Calculated properties

At the DFT-LDA level, cubic LiPd2Cu(1 1 0) [Fm-3m] (4.2 Å slab) shows a computed energy gap of 0.00 eV.
As measured, Ba0.5Sr0.5TiO3 (alloy, Pm-3m) has an optical gap of 3.05 eV (film, spin-coated at 5500 rpm on Si, annealed at 850 C, Tauc plot from reflectance). According to DFT (PBEsol), monoclinic BaSrTi2O6 [Cm] has a computed energy gap of 1.96 eV.
According to GW (G0W0 from PBE), rhombohedral NaLiN2O6 [R-3] has a computed energy gap of 6.89 eV.
Experimentally, ZnSnP2 (I-42d) has a band gap of 1.45 eV (chalcopyrite). According to HSE06@PBE, ordered chalcopyrite ZnSnP2 has a computed energy gap of 1.79 eV.
At the hybrid DFT (HSE06) level, an atomically thin sheet of InGaSeS shows a computed energy gap of 2.78 eV.
At the SCAN level, monoclinic LiNCO [Cm] shows a computed energy gap of 5.20 eV.
Experiment gives GaS (hexagonal layered, P63/mmc) an optical gap of 3.02 eV (few layers, film, 2 layers, UV-visible absorption spectroscopy). According to HSE06@PBE, an atomically thin sheet of hexagonal GaS [P63mc] (number of layers: 3) has a computed energy gap of 2.60 eV.
At the DFT (PBEsol) level, rhombohedral ordered Mg0.5Zn0.5Se [R-3m] shows a computed energy gap of 0.30 eV.